How well do first-principles methods describe TaNi2 (I4/mmm)?

Volume
- calculated, DFT-HSE06: 12.86 Å³/atom
- calculated, MACE-MPA-0 (machine-learned potential): 13.38 Å³/atom
- calculated, SevenNet-l3i5 (machine-learned potential): 13.22 Å³/atom
- calculated, WC: 12.86 Å³/atom
- calculated, r2SCAN+rVV10: 12.78 Å³/atom
- calculated, DFT (LDA): 12.48 Å³/atom
- calculated, DFT-PBEsol: 12.77 Å³/atom
- calculated, DFT-PBE: 13.27 Å³/atom
- calculated, SOGGA: 12.68 Å³/atom
- calculated, PET-OMat-S (machine-learned potential): 13.19 Å³/atom
- calculated, rev-vdW-DF2: 13.02 Å³/atom
- calculated, DFT-r2SCAN: 12.9 Å³/atom
- calculated, PET-MAD-S 1.6 (machine-learned potential): 12.92 Å³/atom
- calculated, PET-OMAD-S (machine-learned potential): 12.77 Å³/atom
- measured: 13.11 Å³/atom (diffraction)

Lattice constant c
- calculated, DFT-PBE: 7.893 Å
- calculated, DFT-PBEsol: 7.795 Å
- calculated, DFT-r2SCAN: 7.822 Å
- measured: 7.905 Å (diffraction)
- measured: 7.95 Å (diffraction)

Lattice constant a
- calculated, DFT-r2SCAN: 3.145 Å
- calculated, DFT-PBE: 3.176 Å
- calculated, DFT-PBEsol: 3.135 Å
- measured: 3.16 Å (diffraction)
- measured: 3.154 Å (diffraction)